Simulation summary

compound	symmetry	case	theory	remark	result	measured
HfMo2O8	P-3m1	-	HSE	-	high-frequency dielectric constant 3.54; n 1.88; optical birefringence 0.119; sub-gap reflectivity R 0.094; electronic dipole polarizability 18.5 Å³ per formula unit	-
In2TiO5	Pnma	-	r²SCAN	-	static ε_r 22.9	-
Sr3CaIr2O9	P2_1/c	-	r²SCAN	may be too low, without LO-TO splitting	highest phonon frequency ω_max 767 cm⁻¹	-
ε-ZrH2	I4/mmm	-	r²SCAN	-	d_NN(Zr–H) 2.08 angstrom	-
dolomite-type CaCo(CO3)2	-	-	r2SCAN+U and HSE06	-	highest polar LO phonon frequency 1571 cm⁻¹	-
Bi2In4S9	P2_1/m	-	r2SCAN+rVV10	-	vibrational contribution to the free energy at 50 K 33 meV/atom; vibrational contribution to the free energy at 100 K 28 meV/atom; vibrational contribution to the free energy at 200 K 8 meV/atom; vibrational contribution to the free energy at 298 K -23 meV/atom; vibrational contribution to the free energy at 600 K -160 meV/atom; vibrational contribution to the free energy at 1000 K -400 meV/atom	-
RbPt2Se3	R-3m	-	r2SCAN and r2SCAN+rVV10	-	high-frequency dielectric constant 8.64; ε_ion 1.86; n 2.94; optical birefringence 1.186; sub-gap reflectivity R 0.242; electronic dipole polarizability 27.0 Å³ per formula unit	-
ScTaO4	Pnc2	-	r²SCAN	-	n (E ∥ a) 2.204; index of refraction for b-polarized light 2.195; refractive index for light polarized along the c axis 2.127	-
YAu2	I4/mmm	-	r²SCAN	-	plasma frequency along the a axis 4.8 eV; plasma frequency ω_p along c 5.1 eV	-
BaCaMgAs2	Cmc2_1	-	r2SCAN+rVV10	-	highest phonon frequency ω_max 315 cm⁻¹; maximum ω_LO(Γ) 310 cm⁻¹; average phonon frequency 153 cm⁻¹; Debye temperature from the mean lattice vibrational frequency 294 K; maximum phonon gap 0 cm⁻¹; zero-point energy correction 28.5 meV/atom	-
Ta6RhIr	Pm-3	-	r²SCAN	-	Eliashberg coupling constant λ 0.24; share of the total EPC constant due to the three lowest-frequency phonon branches 12 %; superconducting T_c 0.00 K; T_c (anisotropic) 0.00 K; γ (with electron-phonon mass enhancement) 7.7 mJ/(K² mol of formula units); N_↑(E_F) + N_↓(E_F) 0.33 per eV per atom	-
Zn3InGaO6	R3m	T/K = 600	r²SCAN	-	100 × F_cubic/F_harmonic at classical thermal displacements 26; four-phonon share of heat-carrying phonon scattering in per cent 14; wave-like tunneling share of κ_L in percent 4	-
BaSr4S5	Immm	-	r2SCAN+rVV10	-	vibrational contribution to the free energy at 50 K 28 meV/atom; vibrational contribution to the free energy at 100 K 25 meV/atom; vibrational contribution to the free energy at 200 K 5 meV/atom; vibrational contribution to the free energy at 298 K -26 meV/atom; vibrational contribution to the free energy at 600 K -164 meV/atom; vibrational contribution to the free energy at 1000 K -407 meV/atom	-
anti-CdCl2-type Cs2O	R-3m	electrons	HSE06+SOC	-	thermoelectric power at 300 K and a carrier density of 1e+18 cm⁻³ -369 uV/K; thermoelectric power at 300 K and a carrier density of 1e+19 cm⁻³ -182 uV/K; thermoelectric power at 300 K and a carrier density of 1e+20 cm⁻³ -54 uV/K	-
willemite-type Zn2GeO4	-	-	r²SCAN	-	static ε_r 7.9	static permittivity = 7.02 (polycrystal, infrared dispersion analysis)
SrB5O7F3	Cmc2_1	-	r²SCAN	-	powder SHG coefficient 0.73 pm/V; maximum second-order NLO coefficient d for co-polarized fundamental and SH waves 1.09 pm/V; Miller's rule coefficient Δ 0.321 pm/V	-